Simulation summary

PBEsol predicts that tetragonal SnZrSr2O6 (No. 83) (+1% biaxial strain in the (001) plane) has a volume per atom of 13.7 Å³/atom. PBEsol predicts that LiCuO2 (P3m1) has a volume per atom of 9.4 Å³/atom. GFN1-xTB (tight binding) gives HfTi4N5 (I4/m) (-2.4% uniaxial strain along [100]) a volume per atom of 9.2 Å³/atom. LDA predicts that Cd3SeTe2 (P3m1) (at 4.5 GPa) has a volume per atom of 28.8 Å³/atom. PBE predicts that tetragonal CuAgTi2 (No. 99) (-0.75% biaxial strain in the (001) plane) has a volume per atom of 15.8 Å³/atom. PET-OMat-S (machine-learned potential) predicts that rhombohedral Ti3WHfC5 (No. 160) (-1% biaxial strain in the (0001) plane) has a volume per atom of 10.6 Å³/atom. PBEsol gives Mg2Zn3O5 (Imm2) (-4.5% uniaxial strain along [100]) a volume per atom of 11.7 Å³/atom. LDA predicts that TiMoCoAl5 (P4/mmm) (+0.5% uniaxial strain along [100]) has a volume per atom of 14.0 Å³/atom. PET-OMAD-S (machine-learned potential) predicts that CuIn (R-3m) has a volume per atom of 17.3 Å³/atom. PET-OMat-S+D3(BJ) (machine-learned potential) gives monoclinic barium dititanate (No. 5) a volume per atom of 12.9 Å³/atom. Measurements on it find a volume of 12.70 Å³/atom (293 K, diffraction). PBE+D3(BJ) gives trigonal ordered W0.5Mo0.5Se1.5Te0.5 (No. 156) (-2.25% uniaxial strain along [1-100]) a volume per atom of 20.5 Å³/atom. PET-OMat-S (machine-learned potential) gives monoclinic HfTi2CrN4 (No. 10) (-0.8% biaxial strain in the (001) plane) a volume per atom of 9.9 Å³/atom. r²SCAN+rVV10 gives PbCdS2 (I4/mcm) a volume per atom of 22.3 Å³/atom. SevenNet-0 (machine-learned potential) predicts that hexagonal Ru6LiP4 (No. 187) (remark: doubtful: it relaxed to a cell whose proportions differ from the given one's by over 8%) has a volume per atom of 13.9 Å³/atom. PBE gives CsAuCuCl3 (Ama2) a volume per atom of 32.0 Å³/atom. PBE+D3 gives CuAlAsBr (R3m) a volume per atom of 21.6 Å³/atom.